Calculated properties

- orthorhombic silicon diselenide: r2SCAN+D3(BJ) (remark: without LO-TO splitting) highest zone-center phonon frequency 508 cm⁻¹ [lab value: highest zone-centre phonon = 515 cm⁻¹ (bulk chain structure of edge-sharing tetrahedra, Raman)]
- orthorhombic MgO₂Sn in Pmc2₁: PET-OMat-S (machine-learned potential) volume 17.5 Å³ per atom